Simulation summary

crystal & space group & system & functional & remark & result & measured \\
\hline
Ti3Au2C2 & R-3m & - & r2SCAN & - & modulus of rigidity 78 GPa; Young's modulus 204 GPa & - \\
rhombohedral Ge2O3 & R-3 & - & HSE06 & - & ΔH_f -1.47 eV per atom & - \\
Ir2SbP3 & P21 & - & the study of doping limits (r²SCAN+rVV10, against HSE06's band edges) & - & upper limit of the Fermi level under n-type doping, measured down from the CBM 0.05 eV & - \\
Ag2TeO3 & P21/c & - & HSEsol & - & calculated min. direct gap 3.30 eV; calculated E_gap with SO coupling 3.11 eV; density 7.24 g/cc; E_hull (compound itself excluded from the hull) 64 meV atom⁻¹ & - \\
Hf5TlB8Bi & P3m1 & - & PBEsol & - & modulus of rigidity 84 GPa; Young's modulus 206 GPa & - \\
(113) orthorhombic BaSrBiInSeS4 surface & Cmc21 & - & r²SCAN+rVV10 & - & surface energy per unit area 0.63 J m⁻² & - \\
AlCrVO7 & P-1 & interstitial Cu & r2SCAN & - & single-atom copper binding energy in the host -0.23 eV; excess volume of the cell with one added Cu atom over the pristine cell -0.2 Å3; net cell magnetic moment change ΔM for one added Cu atom 1 μ_B & - \\
Hf2ON2H2 & R-3m & - & r²SCAN+D4 & - & ΔH_f -1.43 eV per atom & - \\
orthorhombic GdSAt & Pmmn & - & HSE06 & - & calculated min. direct gap 3.17 eV & - \\
monoclinic Hf5Zr6N15 & C2/m & - & r2SCAN & - & modulus of rigidity 108 GPa; Young's modulus 272 GPa & - \\
tetragonal NaHg2GaTe4 & I-42m & - & r²SCAN+rVV10 & - & volume 34.2 A^3/atom & - \\
(10-14) rhombohedral NiMnO2 surface & R-3m & - & RPBE & on (10−14), C next to Ni, O to Mn & DFT-RPBE CO2 dissociation barrier starting from the gas-phase molecule 1.94 eV; transition-state energy E_TS for dissociative adsorption of CO2 with the RPBE functional 1.94 eV & - \\
orthorhombic GaAlO3 & Pna21 & - & r²SCAN+rVV10, averaged at 300 K & - & average hole effective mass 12.03 m_0 & - \\
tetragonal Sr2CuGaO3S & P4/nmm & - & r2SCAN & - & volume 14.7 A^3/atom & - \\
Na3Er4CuPd24O32 & R3 & - & PBEsol & - & volume 11.7 A^3/atom & - \\
(001) tetragonal NiPb surface & P4/nmm & - & r2SCAN & - & surface energy per unit area 0.23 J m⁻² & - \\
hexagonal ScAg3In2 & P-62m & - & r2SCAN & - & calculated band gap E_g 0.00 eV & - \\
Hf12Re5Os4Au5 & Cmmm & (100) surface & r2SCAN & - & non-dissociative H2O adsorption energy with the r2SCAN functional -0.26 eV & - \\
calcium-ferrite-type CaCr2O4 & - & - & r²SCAN+U & - & volume 10.2 A^3/atom & volume 10.23 Å³/atom (diffraction) \\
trigonal Ni3CuAl6 & P3m1 & slab: large & RPBE & - & H adsorption energy (RPBE) -0.29 eV; N adsorption energy (RPBE) -0.03 eV; difference in energy of adsorption (H minus N) at the GGA-RPBE level -0.26 eV & - \\
cubic ordered Cd0.5Zn0.5In2Se4 & F-43m & - & r²SCAN+rVV10 & - & net magnetization 0.00 μ_B/atom & - \\
(10-1) monoclinic UZr3C4 surface & P2/c & - & r2SCAN & on (10−1), N next to U, H to C and U & r2SCAN NH3* dissociation barrier 0.72 eV; transition-state (TS) energy for NH3 splitting at the r2SCAN level -0.06 eV & - \\
tetragonal LaRuAl4Si2 & P4/mmm & - & r2SCAN & - & ΔH_f -0.58 eV per atom & - \\
tetragonal WMo2 & I4/mmm & - & PBEsol & - & modulus of rigidity 137 GPa; Young's modulus 356 GPa & - \\
(010) monoclinic As2S3 surface & P21/c & - & r²SCAN+rVV10 & - & semi-local DFT electron affinity (EA) 3.90 eV; ionization energy (IE) calculated with a semilocal XC functional 5.80 eV & - \\
tetragonal LaBi2O4Cl & P4/mmm & - & r2SCAN & - & modulus of rigidity 31 GPa; Young's modulus 81 GPa & - \\
orthorhombic MgCd2TeSe2 & Cmc21 & - & HSE06 & - & calculated band gap E_g 2.18 eV & - \\
BeTe & F-43m & - & HSE06 & - & net magnetization 0.00 μ_B/atom & - \\
rhombohedral BiInTe2 & R-3m & - & r²SCAN+rVV10 & - & volume 32.8 A^3/atom & - \\
RbVN2 & C2/c & - & r²SCAN+rVV10, for its lowest face & - & E_surf 0.28 J m⁻²; ionisation energy (IE) for this crystal face 2.98 eV & - \\
(110) orthorhombic ordered Hg0.5Cd1.5Ta2O7 surface & Pmna & - & r2SCAN & - & surface energy per unit area 1.41 J m⁻² & - \\
monoclinic La5Ni2Si3 & Pm & - & r2SCAN & - & density 6.03 g/cc; E_hull (compound itself excluded from the hull) 5 meV atom⁻¹; E_coh per atom 4.95 eV per atom; DOS at E_F 0.57 per eV per atom & - \\